- CaPbAlTaO6 (R3, #146): r2SCAN volume 11.6 Å3/atom
- Ta4HgBi2 (I4/mmm, #139): r2SCAN volume 23.8 Å3/atom
- Zn6PdO8 (Fm-3m): HSE06 volume 10.4 Å3/atom
- CaIr2B2 (Fddd): r2SCAN+rVV10 volume 14.6 Å3/atom [experimental value: volume 14.59 Å³/atom (diffraction)]